r2SCAN run on Ag4TiSnS6 in P3 finished: total magnetic moment per atom = 0.00 μB per atom
r2SCAN+rVV10 run on Mg₇MoInSn₇Sb₁₆(010) surface in P1, no. 1 finished: E_surf = 0.57 J/m^2
HSE06 run on HfSiO4 in I41/amd finished: computed minimum direct energy gap = 7.68 eV
r2SCAN run on Na₅Ta₁₂N₂₀(101) surface in C2/m, no. 12 finished: electron work function = 3.00 eV
r2SCAN run on CsNb₃O₆ in P6₃/mcm, no. 193 finished: compression modulus = 81 GPa
HSE06 run on ordered TlIn₀.₅Ga₀.₅Te₂ in I4̄2m, no. 121 finished: computed bandgap energy = 0.94 eV [lab value: TlIn0.5Ga0.5Te2 (alloy, I4/mcm): band gap = 0.85 eV (thermal gap from resistivity and Hall carrier density)]
r2SCAN run on Sc₂Zr₅N₈(0001) surface in R3̄m, no. 166 finished: electron work function = 6.17 eV
r2SCAN run on CsTa68S8 in Cmmm finished: elongation of the Wulff shape = 1.02, ECS flatness = 14.49, fraction of the Wulff shape covered by the predominant {hkl} family = 89 %, mean surface energy of the equilibrium morphology = 0.37 J/m^2